Q: What does DFT (LDA) give for SrAlSn (P6₃mc)?
A: The average volume per atom is 27.4 Å^3/atom.

Q: What does r²SCAN+rVV10 give for GaAl₄Sb₅ (R3m)?
A: The average volume per atom is 29.0 Å^3/atom.

Q: What does r²SCAN+rVV10 give for VTe₄ (P4/mcc)?
A: The average volume per atom is 29.4 Å^3/atom.

Task: estimate the DFT (r2SCAN) result for TaPtGa (P6₃/mmc).
Answer: average volume per atom 15.7 Å^3/atom

Task: estimate the DFT (r2SCAN) result for Cu₆Cr₃RhMo₄O₂₄ (R3̄).
Answer: average volume per atom 10.4 Å^3/atom

Q: What does r²SCAN+U give for Sr₃WO₆ (Cmce)?
A: The average volume per atom is 14.6 Å^3/atom.

Task: estimate the r²SCAN+rVV10 result for BaBe₈As₂P₄ (I4̄m2).
Answer: average volume per atom 15.1 Å^3/atom

Q: What does r²SCAN+rVV10 give for Rb₂SnTe₄ (P2₁/m)?
A: The average volume per atom is 41.4 Å^3/atom.

Q: What does DFT (r2SCAN) give for MgAl2O4 spinel (Fd-3m)?
A: The average volume per atom is 9.4 Å^3/atom.
In experiments on MgAl2O4 (Fd-3m), the volume is 9.45 Å³/atom (diffraction).

Task: estimate the DFT (r2SCAN) result for MnRu₄Ga₂Ge₆ (I4₁22).
Answer: average volume per atom 15.0 Å^3/atom

Task: estimate the r²SCAN+rVV10 result for LuSbS₃ (Pnma).
Answer: average volume per atom 24.3 Å^3/atom

Task: estimate the hybrid DFT (HSE06) result for GaGe6As (I-42m).
Answer: average volume per atom 23.2 Å^3/atom

Task: estimate the DFT (r2SCAN) result for LiMgScTeSe₂ (R3m).
Answer: average volume per atom 24.4 Å^3/atom

Task: estimate the DFT (PBEsol) result for HgScO₂ (R3̄m).
Answer: average volume per atom 14.5 Å^3/atom

Q: What does DFT (r2SCAN) give for Hf₈O₁₅ (P1)?
A: The average volume per atom is 12.0 Å^3/atom.

Q: What does hybrid DFT (HSE06) give for Cu₂B₂TeSe₃ (P2₁)?
A: The average volume per atom is 18.2 Å^3/atom.

Task: estimate the DFT (r2SCAN) result for CdZnSiTe₂Se₂ (C2).
Answer: average volume per atom 28.3 Å^3/atom

Task: estimate the r²SCAN+U result for Lu₃BiMo₂O₁₂ (P2/c).
Answer: average volume per atom 12.3 Å^3/atom

Task: estimate the r²SCAN+U result for V₅O₆ (P1̄).
Answer: average volume per atom 10.3 Å^3/atom

Q: What does DFT (r2SCAN) give for Na4SrPd (Cmcm)?
A: The average volume per atom is 34.3 Å^3/atom.

Task: estimate the DFT (r2SCAN) result for Bi₂Ti₂O₇ (Ima2).
Answer: average volume per atom 13.0 Å^3/atom

Q: What does r²SCAN+rVV10 give for Sb6Te2Se (P-3m1)?
A: The average volume per atom is 33.2 Å^3/atom.

Task: estimate the hybrid DFT (HSE06) result for NbAsO₅ (P1̄).
Answer: average volume per atom 10.5 Å^3/atom

Q: What does PBE0 give for Cs2LiTaO4 (Pm-3n)?
A: The average volume per atom is 26.5 Å^3/atom.

Task: estimate the DFT (r2SCAN) result for half-Heusler ZrRhBi.
Answer: average volume per atom 21.9 Å^3/atom

Q: What does r²SCAN+rVV10 give for Hf(CN2)2 (Fddd)?
A: The average volume per atom is 10.4 Å^3/atom.

Task: estimate the DFT (r2SCAN) result for HfMo₃O₈ (P3m1).
Answer: average volume per atom 11.5 Å^3/atom

Task: estimate the DFT (r2SCAN) result for Li₈Ti₃TaN₈ (P3̄m1).
Answer: average volume per atom 8.9 Å^3/atom

Q: What does r²SCAN+rVV10 give for SrSbSe₂F (Pca2₁)?
A: The average volume per atom is 24.9 Å^3/atom.

Task: estimate the r²SCAN+rVV10 result for Na₃AsTe₃ (P2₁3).
Answer: average volume per atom 30.0 Å^3/atom

Q: What does DFT (r2SCAN) give for Li₂CuVSe₄ (P4̄2m)?
A: The average volume per atom is 26.3 Å^3/atom.

Q: What does hybrid DFT (HSE06) give for MgZnS₂ (P3m1)?
A: The average volume per atom is 19.5 Å^3/atom.